First-principles data

* PbMoO2 [C2/m]: r2SCAN bulk modulus 108 GPa
* La3AgSiS7 [P6_3]: r2SCAN formation energy -1.87 eV/atom
* Lu3ScS6 [R3]: r2SCAN shear modulus 35 GPa, Young's modulus 93 GPa
* Sc2RuSi2 [C2/m]: PBEsol bulk modulus 131 GPa
* calcium gallate (CaGa2O4) [Pna2_1]: r2SCAN bulk modulus 88 GPa
* Ti2TaC3 [Pnma], (102)-oriented surface: r2SCAN surface energy 2.00 J/m2
* La2W2O9 [P-1]: r2SCAN+rVV10 volume 13.3 Å³/atom [experiment: volume 13.37 Å³/atom (293 K, diffraction)]
* Ruddlesden–Popper K2SrTa2O7: r2SCAN+rVV10 formation energy -3.06 eV/atom
* CaCu2V2O8 [P2_1/c], (012)-oriented surface: r2SCAN surface energy 0.57 J/m2
* Ti3Nb2Mo [P2_1/m], (102)-oriented surface: r2SCAN work function 3.41 eV
* Mg16ZrSn8Ge7P32 [I-4]: r2SCANh volume 23.6 Å³/atom
* LiCu2As2 [C2/m], (11-1)-oriented surface: r2SCAN work function 3.96 eV
* dizirconium silicide (Zr2Si) [I4/mcm]: r2SCAN+rVV10 density 6.05 g/cm³, cohesive energy 6.44 eV/atom, states at Fermi level 0.432 per eV per atom [experiment: density 6 g/cm³ (C16)]
* PrNb2Ir2 [I4/mmm], compare: mixture: RPBE (remark: 4f levels left out) band gap in RPBE 0.00 eV
* NbPd2 [Immm], (001)-oriented surface: the study of adsorption in BEEF-vdW (on RPBE's structures) spread of the adsorption energy of CO over BEEF-vdW's ensemble 0.15 eV
* La2ZnTiO6 [P21/c]: PBE0 band gap by PBE0 5.44 eV [experiment: band gap 3.9 eV (powder, diffuse reflectance)]
* PrCdAsO [P4/nmm], (102)-oriented surface: HSE06, as a correction to r2SCAN+rVV10 (remark: 4f levels left out) ionisation energy by HSE06 4.24 eV, electron affinity by HSE06 at the most stable face 2.35 eV
* MgScAlO4 [P2_1/m]: HSE06 calculated band gap 6.10 eV
* barium antimonate (BaSb2O6) [P-31m], (0001)-oriented surface: r2SCAN surface energy 0.84 J/m2
* ZrSe5 [Cmcm], (010)-oriented surface: r2SCAN+D4 ionization potential 5.31 eV
* tin disulfide (SnS2) [Fd-3m], Sc_Sn center: r2SCAN, against HSE06's band edges defect's donor level, below the conduction-band bottom 1.24 eV, defect's acceptor level, above the valence-band top 0.83 eV, defect's deepest level, from the nearer band edge 0.83 eV
* TiTa8 [I4/mmm], (301)-oriented surface: PBEsol work function 4.81 eV
* Ba5Sc6O14 [Cmc21], interstitial Al: r2SCAN, against HSE06's band edges defect's deepest level, from the nearer band edge 1.27 eV
* YTa3N6 [P21/m], Te on Ta's site: the study of a defect in HSE06 (with r2SCAN's lattice and size correction) defect's donor level by HSE06, below the conduction-band bottom 0.11 eV, defect's acceptor level by HSE06, above the valence-band top 1.23 eV, defect's deepest level by HSE06, from the nearer band edge 0.11 eV
* hexagonal gadolinia [P-3m1], (0001)-oriented surface, on: cation: r2SCAN adsorption energy of H2O on a metal or metalloid ion -0.64 eV, adsorption energy of NH3 on a metal or metalloid ion -0.66 eV, adsorption energy of H2O on a metal or metalloid ion less that of NH3 0.02 eV
* lanthanum (La) [P-3m1], NM calculation: r2SCAN volume 37.8 Å³/atom [experiment: La (Fm-3m): volume 37.30 Å³/atom (diffraction)]
* ilmenite-type potassium metaantimonate: HSE06 calculated band gap 4.70 eV
* CaSe3 [P-42_1m], (221)-oriented surface: r2SCAN (remark: may be polar) surface energy 0.29 J/m2
* Ga2SeS2 [I41md]: r2SCAN+rVV10 density 3.86 g/cm³, energy above competing phases 9 meV/atom, cohesive energy 3.75 eV/atom
* Sr3Pd2Ga9 [Immm]: r2SCAN+rVV10 formation energy -0.57 eV/atom
* CuIn2AsTe2 [I-4m2], (001) surface: HSE06, as a correction to r2SCAN+rVV10 ionisation energy by HSE06 5.07 eV, electron affinity by HSE06 4.45 eV
* Ba4Cu [Cmce]: vdW-DF3-opt2 formation energy 0.00 eV/atom